Crystal; Space group; Case; Method; Mean atomic volume [Å3/atom]; expt.
VSi (vanadium silicide); Fm3̄m; -; CHGNet 0.3.0 (machine-learned potential); 14.7; -
SiSn; P6₃mc; -; DFT-LDA; 26.4; -
NaFeVO₄ (sodium iron vanadium oxide); Cmcm; -; PBE+U; 12.8; -
Rb2Sn2O3; R-3m; +1% biaxial strain in the (0001) plane; SevenNet-0 (machine-learned potential); 25.4; unstrained Rb2Sn2O3 (R-3m): volume 23.07 Å³/atom (diffraction)
Sr₂HfSnO₆ (strontium hafnium tin oxide); P4/mmm; -; DFT (PBEsol); 13.6; -
Pb2ZrSnO6; P4/mmm; -; SevenNet-0 (machine-learned potential); 14.5; -
chalcopyrite MgSiP₂; I4̄2d; +1.5% (001) biaxial strain; DFT (PBE); 21.3; unstrained MgSiP2 (I-42d): volume 20.65 Å³/atom (diffraction)
In₂NSb; P4̄m2; -; PBE+D3(BJ); 24.3; -
WMoN₂ (tungsten molybdenum nitride); Cm; -; DFT-LDA; 9.8; -
CaPbTi₂O₆ (calcium lead titanium oxide); P4mm; under 5 GPa; MACE-MPA-0 (machine-learned potential); 12.0; -
Sn₂GeSi; Pm; -3% [001] uniaxial strain; MACE-MPA-0 (machine-learned potential); 27.9; -
Ti₃NbSi₄ (titanium niobium silicide); Pmmm; -; PET-OMAD-S (machine-learned potential); 14.5; -